Within DFT-PBEsol, AgAuAl2 (#99) is found to have an atomic volume of 16.3 Å^3/atom.
Ca2Co3Au (R-3m) (-1% biaxial strain in the (10-10) plane) was studied in CHGNet 0.3.0 (machine-learned potential), where its atomic volume equals 17.0 Å^3/atom.
CsInSe2 (I-4m2) was studied in WC, where its atomic volume equals 32.2 Å^3/atom.
Within DFT-PBEsol, 2H delafossite silver aluminium oxide is found to have an atomic volume of 11.0 Å^3/atom. When it is measured, the volume is 11.09 Å³/atom (diffraction).
C4S6 (P21/c) was studied in rVV10, where its atomic volume equals 19.1 Å^3/atom. In experiments on C4S6 (P21/c), the volume is 19.03 Å³/atom (293 K, diffraction).
Within r²SCAN+rVV10, CdGe2SeTe2 (#156) is found to have an atomic volume of 25.7 Å^3/atom.
Within PET-OMat-S (machine-learned potential), ordered Cd0.2Zn0.8Te (#156) (ε_biax = -2% in the (0001) plane) is found to have an atomic volume of 30.0 Å^3/atom.
SnSi4C (#44) was studied in DFT (LDA), where its atomic volume equals 18.0 Å^3/atom.
Within DFT-PBEsol, LaNbO4 (I41/a) is found to have an atomic volume of 13.8 Å^3/atom. Experimentally, LaNbO4 (C2/c) has a volume of 13.95 Å³/atom (diffraction).
Within vdW-DF3-opt2, TiNbGaAl (#47) (ε_biax = +1% in the (100) plane) is found to have an atomic volume of 16.0 Å^3/atom.
Na2CdO2 (#139) was studied in DFT (LDA), where its atomic volume equals 14.3 Å^3/atom.
Within DFT-r2SCAN, Ta3TiCN3 (#99) is found to have an atomic volume of 10.5 Å^3/atom.
Within DFT (LDA), Sb2Se2Te (#160) (-2.4% uniaxial deformation along [1-100]) is found to have an atomic volume of 27.0 Å^3/atom. As measured, unstrained Sb2Se2Te (R3m) has a volume of 28.79 Å³/atom (diffraction).
GePb2C2Sn (P3m1) was studied in r²SCAN-L, where its atomic volume equals 22.1 Å^3/atom.
Within r²SCAN+rVV10, WCo (#51) is found to have an atomic volume of 12.7 Å^3/atom.
In2SSe2 (#109) was studied in DFT-PBEsol, where its atomic volume equals 33.2 Å^3/atom.